the SrGeTeO$_{6}$ (0001) surface [P312, No. 149] was studied in r2SCAN+rVV10, where its surface energy equals 1.2 J/m2.
Within r²SCAN, thallium copper sulfide (TlCu$_{2}$S$_{2}$) [I4/mmm, No. 139] is found to have a density of 6.83 g/cm³, an energy above competing phases of -12 meV/atom, a cohesive energy of 3.51 eV/atom and a states at Fermi level of 0.51 per eV per atom.
Within DD-RSH-CAM, barium lutetium oxide (Ba$_{3}$Lu$_{4}$O$_{9}$) [R3, No. 146] is found to have a calculated band gap by DD-RSH-CAM of 6.32 eV. When it is measured, the band gap is 5.64 eV (powder, diffuse reflectance).
Within r2SCAN+rVV10, calcium nickel phosphide (Ca$_{5}$Ni$_{9}$P$_{7}$) [P-6, No. 174] is found to have an energy of formation of -0.8 eV/atom.